## YbMn2Sb2 (space group P-3m1), -1% biaxial strain in the (0001) plane
DFT-PBEsol results
lattice parameter a: 4.303 Å
c lattice constant: 7.323 Å
density: 7.444 g/cm3
avg. NN distance rNN: 2.695 Å
smallest first-neighbour distance of manganese: 2.592 Å
maximum first-shell Mn–neighbour separation r_max: 2.953 Å
measured: unstrained YbMn2Sb2 (P-3m1): a = 4.524, c = 7.441 Å (300 K, powder XRD)

## 3R-MoS2 (space group R3m), +0.75% biaxial strain in the (0001) plane
PBE+D3(BJ) results
lattice parameter a: 3.176 Å
c lattice constant: 17.89 Å
density: 5.104 g/cm3
avg. NN distance rNN: 2.404 Å
smallest first-neighbour distance of sulfur: 2.404 Å
maximum first-shell S–neighbour separation r_max: 2.405 Å
measured: unstrained MoS2 (3R, R3m): density 5.0098 g/cm³ (single crystal); unstrained MoS2 (rhombohedral, R3m): a = 3.16, c = 18.45 Å

## Ag2CuSn (space group P2_1/m), +1% biaxial strain in the (001) plane
DFT-PBEsol results
lattice parameter a: 4.927 Å
b-axis length: 4.615 Å
c lattice constant: 5.920 Å
density: 9.819 g/cm3
avg. NN distance rNN: 2.750 Å
smallest first-neighbour distance of silver: 2.718 Å

## Ni5Cu3In4 (space group P3m1), -1% uniaxial strain along [0001]
DFT-PBEsol results
lattice parameter a: 4.251 Å
c lattice constant: 10.46 Å
density: 9.568 g/cm3
avg. NN distance rNN: 2.553 Å
smallest first-neighbour distance of nickel: 2.541 Å
maximum first-shell Ni–neighbour separation r_max: 3.051 Å

## Zn3InAlO6 (space group R3m), +0.5% biaxial strain in the (0001) plane
DFT-r2SCAN results
lattice parameter a: 3.269 Å
c lattice constant: 41.20 Å
density: 5.671 g/cm3
avg. NN distance rNN: 1.953 Å
smallest first-neighbour distance of oxygen: 1.870 Å
maximum first-shell O–neighbour separation r_max: 2.186 Å

## CoPtGeSi (space group P2_1)
DFT-PBE results
lattice parameter a: 4.879 Å
b-axis length: 4.586 Å
c lattice constant: 5.022 Å
density: 10.64 g/cm3
avg. NN distance rNN: 2.394 Å
lattice angle β of the conventional cell: 99.74 °

## löllingite-type RuAs2, +0.5% uniaxial strain along [010]
DFT-PBEsol results
lattice parameter a: 5.422 Å
b-axis length: 6.201 Å
c lattice constant: 2.966 Å
density: 8.355 g/cm3
avg. NN distance rNN: 2.442 Å
smallest first-neighbour distance of ruthenium: 2.442 Å
measured: RuAs2 (Pnnm): a = 5.428, b = 6.183, c = 2.969 Å (diffraction, on the paper's own axes); unstrained RuAs2 (loellingite, Pnnm): density 8.364 g/cm³ (298 K)

## SrCeO3 (space group P3m1)
DFT-PBE results
lattice parameter a: 3.862 Å
c lattice constant: 6.084 Å
density: 5.827 g/cm3
avg. NN distance rNN: 2.309 Å
smallest first-neighbour distance of strontium: 2.411 Å
maximum first-shell Sr–neighbour separation r_max: 2.834 Å
measured: SrCeO3 (perovskite, Pnma): density 5.854 g/cm³ (from unit-cell volume)

## SrCdSnH2 (space group P3m1)
DFT-PBEsol results
lattice parameter a: 4.751 Å
c lattice constant: 4.707 Å
density: 5.790 g/cm3
avg. NN distance rNN: 2.041 Å

## Li2LuBiS4 (space group C2/m)
DFT-PBEsol results
lattice parameter a: 12.43 Å
b-axis length: 3.845 Å
c lattice constant: 6.740 Å
density: 5.511 g/cm3
avg. NN distance rNN: 2.672 Å
lattice angle β of the conventional cell: 100.2 °

## CuCo2AlO4 (space group C2/m), +2% biaxial strain in the (001) plane
DFT-PBE results
lattice parameter a: 11.84 Å
b-axis length: 2.938 Å
c lattice constant: 4.894 Å
density: 5.386 g/cm3
avg. NN distance rNN: 1.911 Å
smallest first-neighbour distance of aluminum: 1.900 Å

## MgZn5O6 (space group Cm), -3% uniaxial strain along [100]
DFT-PBEsol results
lattice parameter a: 11.47 Å
b-axis length: 3.284 Å
c lattice constant: 7.725 Å
density: 5.268 g/cm3
avg. NN distance rNN: 1.966 Å
smallest first-neighbour distance of zinc: 1.964 Å

## hexagonal close-packed Mg, -0.8% biaxial strain in the (11-20) plane
DFT-PBEsol results
lattice parameter a: 3.160 Å
c lattice constant: 5.111 Å
density: 1.816 g/cm3
avg. NN distance rNN: 3.142 Å
smallest first-neighbour distance of magnesium: 3.142 Å
maximum first-shell Mg–neighbour separation r_max: 3.188 Å
measured: unstrained Mg (P63/mmc): a = 3.234, c = 5.253 Å (diffraction); unstrained Mg (hex, P63/mmc): density 1.74 g/cm³

## InAl2Sb3 (space group P3m1), at 3 GPa
DFT-PBEsol results
lattice parameter a: 4.365 Å
c lattice constant: 10.69 Å
density: 5.027 g/cm3
avg. NN distance rNN: 2.645 Å
smallest first-neighbour distance of indium: 2.726 Å
maximum first-shell In–neighbour separation r_max: 2.763 Å

## cubic perovskite CaHfO3, at 1.5 GPa
DFT-r2SCAN results
remark: doubtful
lattice parameter a: 4.058 Å
avg. NN distance rNN: 2.197 Å
average Hf-site bond length (6 nearest neighbors): 2.029 Å

## Na2NbBiO6 (space group R3)
DFT-PBEsol results
lattice parameter a: 5.502 Å
c lattice constant: 15.71 Å
density: 5.372 g/cm3
avg. NN distance rNN: 2.078 Å

## HfZr2MoC2N2 (space group Cm), +2.25% biaxial strain in the (001) plane
DFT-r2SCAN results
lattice parameter a: 12.75 Å
b-axis length: 3.262 Å
c lattice constant: 5.521 Å
density: 8.314 g/cm3
avg. NN distance rNN: 2.237 Å
smallest first-neighbour distance of carbon: 2.186 Å

## Sr2Cu3O5 (space group Immm)
DFT-PBEsol results
lattice parameter a: 3.410 Å
b-axis length: 3.914 Å
c lattice constant: 18.35 Å
density: 6.045 g/cm3
avg. NN distance rNN: 2.071 Å
smallest first-neighbour distance of strontium: 2.586 Å

## GaAl2 (space group P-3m1)
DFT-PBEsol results
lattice parameter a: 2.870 Å
c lattice constant: 14.09 Å
density: 4.089 g/cm3
avg. NN distance rNN: 2.853 Å

## MgZnSSe (space group P3m1), +1.6% uniaxial strain along [0001]
DFT-PBEsol results
lattice parameter a: 3.964 Å
c lattice constant: 13.31 Å
density: 3.679 g/cm3
avg. NN distance rNN: 2.406 Å
smallest first-neighbour distance of selenium: 2.450 Å
maximum first-shell Se–neighbour separation r_max: 2.598 Å

## B2 NiAl (space group Pm-3m), -2% uniaxial strain along [111]
DFT-PBEsol results
lattice parameter a: 2.852 Å
density: 6.138 g/cm3
avg. NN distance rNN: 2.430 Å
smallest first-neighbour distance of nickel: 2.430 Å
maximum first-shell Ni–neighbour separation r_max: 2.483 Å
mean transverse normal strain: 0.409 %
measured: unstrained NiAl (B2, Pm-3m): a = 2.88 Å (kappa-iii precipitate in cast nickel-aluminium bronze), density 5.9 g/cm³ (approximate)

## EuPd2Sn2 (space group P4/nmm)
DFT-PBEsol results
lattice parameter a: 4.536 Å
c lattice constant: 10.69 Å
density: 9.092 g/cm3
avg. NN distance rNN: 2.786 Å
smallest first-neighbour distance of europium: 3.452 Å
maximum first-shell Eu–neighbour separation r_max: 3.541 Å
measured: a = 4.624, c = 10.458 Å (single crystal, single-crystal X-ray diffraction)

## Hf2Mn3Al (space group P6_3/mmc)
DFT-PBE results
lattice parameter a: 4.964 Å
c lattice constant: 8.227 Å

## InNaO (space group P4/mmm)
DFT-PBEsol results
lattice parameter a: 3.346 Å
c lattice constant: 4.445 Å
density: 5.131 g/cm3
avg. NN distance rNN: 2.270 Å
smallest first-neighbour distance of sodium: 2.366 Å
maximum first-shell Na–neighbour separation r_max: 2.366 Å